Simulation summary

According to PBEsol, Sn5Si2Ge (I-42m) has a volume of 29 Å³ per atom.
At the r2SCAN+rVV10 level, BN (boron nitride) (P-6m2) (remark: doubtful) shows a hole mass (harmonic mean over directions) of 0.945 m_e.
According to PBEsol, a neutral vacant Mn site (VMn) (next to 8 Fe) in Fe2CoMn2 (I4mm) (25-atom cell) has a mean outward shift of the defect site's first shell of neighbours of -0.061 Å and a largest shift of a host atom of 0.072 Å.
At the r2SCAN level, Ta2CuS4 (P3m1) (remark: doubtful) shows a density of states within about 0.4 eV of the Fermi level of 0.337 states/eV per atom.
At the PBE level, rocksalt zinc oxide shows a bulk modulus of 165 GPa. When it is measured, the bulk modulus is 202.5 GPa (powder, 300 K, high-pressure X-ray diffraction).
At the PBEsol level, the (100) facet of GaAl5 (C2/m) (6.0 Å film) shows a work function of 4.5 eV.
According to WC, Co substituting for Cr in NaLiCr2F8 (Immm) (1 in 6) (remark: doubtful: the moment doesn't fit the electron count, so bands are partly filled on this k-mesh) has a net spin moment of the cell of 18.05 μB and a largest spin moment on one atom of 2.927 μB.
At the AM05 level, La2YScO6 (R3) shows an energy of mixing from Y3ScO6 and La3ScO6 in the R3 structure of -49.93 meV/atom.
At the PBEsol level, a neutral vacant In site (VIn) (site 2 of 4) in ordered In0.8Ga0.2As (Cm) (30-atom cell) shows a mean outward shift of the defect site's first shell of neighbours of -0.403 Å and a largest shift of a host atom of 0.409 Å.
At the PBEsol level, Bi incorporated on the Sn sublattice (BiSn) (next to 4 S and 2 Se) in ordered SnS1.25Se0.75 (Cm) (25% Bi) shows a lattice constant a of 12.71 Å, a lattice constant b of 7.536 Å, a lattice constant c of 7.575 Å, a mean distance from the doped site to its 6 nearest neighbours of 2.773 Å and a change in volume per atom of 3.370 %.
At the PBEsol+D3(BJ) level, the (11-20) facet of ordered Cd0.5Hg0.5Te (P3m1) (4.6 Å film) shows an ionization potential of 5.3 eV.
According to PBEsol, a neutral Sn vacancy in SnSi7 (Cm) (32-atom cell) has a mean outward shift of the defect site's first shell of neighbours of -0.372 Å and a largest shift of a host atom of 0.575 Å.
At the rigid-ion Morse (force field) level, TiSiO4 (titanium orthosilicate) (Pmc21) (remark: without LO-TO splitting) shows a top optical phonon of 1064 cm⁻¹.
According to PBE, a neutral vacant Cl site (VCl) in matlockite-type yttrium oxychloride (24-atom cell) has a theoretical widest gap near the Fermi level of 3.334 eV and a theoretical gap between filled and empty levels of 0.325 eV.
According to MS2, the (110) facet of GaP (gallium phosphide) (11.5 Å film) has an electron affinity of 4.3 eV. Measurements on it find an electron affinity of 3.45 eV (single crystal, (110) face, cleaved surface, approximate preliminary value, photoemission).
According to PBE, the (100) surface of FeNi4 (C2/m) (10.8 Å film) has a work function of 4.8 eV. In experiments on FeNi4 (Fm-3m), the work function is 5 eV.
According to RPBE, TaNbN (P1) has a density of states within about 0.4 eV of the Fermi level of 0.391 states/eV per atom.
According to MACE-MPA-0 (machine-learned potential), diamond (carbon) has a highest zone-centre vibration of the computed cell of 1176 cm⁻¹.
According to r2SCAN, Ru substituting for In (site 4 of 6) in In3P2As (Cm) (5.56% Ru) has a lattice constant a of 15.54 Å, a lattice constant b of 4.199 Å, a lattice constant c of 10.01 Å, a mean distance from the doped site to its 4 nearest neighbours of 2.312 Å and a change in volume per atom of -1.624 %.
At the PBEsol level, CoFe (Pm-3m) shows a volume of 11 Å³ per atom. In experiments on it, the volume is 11.66 Å³/atom (diffraction).
At the PBEsol level, LaAg2 (Imma) shows an energy of formation of -0.3 eV per atom.
According to PBEsol, S incorporated on the O sublattice (SO) in Föppl-structure lithium peroxide (1 in 16) has a theoretical widest gap near the Fermi level of 1.446 eV and a theoretical gap between filled and empty levels of 1.446 eV. Measurements on undoped LiO (P63/mmc) find an optical gap of 3.0 eV (powder, 295 K, UV/Vis diffuse reflectance).
According to r2SCAN, W substituting for Nb in BNbO4 (I41/amd) (1 in 6) has a theoretical widest gap near the Fermi level of 2.412 eV and a theoretical gap between filled and empty levels of 0.675 eV.
At the r2SCAN level, L10 NiPd (P4/mmm) shows a net moment of 0.6 μB per atom.
According to PET-OMat-S (machine-learned potential), Lu2FeNi3B4C2 (C222) has a shear modulus (Hill average) of 63.26 GPa, a Young's modulus (Hill average) of 170.7 GPa, a highest zone-centre vibration of the computed cell of 1255 cm⁻¹, an energy of mixing from LuNi2B2C and LuFe2B2C in the I4/mmm structure of 0.208 meV/atom, a Poisson's ratio (Hill average) of 0.349 and a longitudinal speed of sound in a polycrystal of 5.670 km/s.
According to PET-OMAD-S+D3(BJ) (machine-learned potential), the (11-20) facet of Cd2Zn2S3Te (P3m1) (4.0 Å film) has a surface energy of 0.4 J/m².
At the PBE level, a nanosheet of W2Mo2SeS3Te4 shows an energy of formation of -0.4 eV per atom.
At the PBE level, the (11-20) facet of Ga2NP (P3m1) (3.6 Å film) shows an ionization potential of 5.4 eV.
According to PBEsol, CoCu (P-6m2) has a volume of 11 Å³ per atom.
According to PBE, the (010) facet of ordered TaAs0.5P0.5 (Imm2) (5.1 Å film) has a density of states within about 0.2 eV of the Fermi level of 0.892 states/eV per atom.
According to r2SCAN, diamond-cubic Ge (Fd-3m) has a shear modulus (Hill average) of 55.04 GPa, a Young's modulus (Hill average) of 131.2 GPa, an elastic constant C11 of 125.6 GPa, an elastic constant C12 of 43.66 GPa, an elastic constant C44 of 67.09 GPa and a Poisson's ratio (Hill average) of 0.192. In experiments on it, the shear modulus is 54.6 GPa, the Young's modulus is 138 GPa, the C11 is 128.8 GPa (300 K), the C12 is 48.3 GPa (single crystal, 298 K), the C44 is 66.7 GPa (300 K) and the Poisson's ratio is 0.278 (diamond cubic, 125 to 375 K).
According to HSE03, K3NaTe2O8 (P-3m1) has a theoretical band gap of 4.0 eV.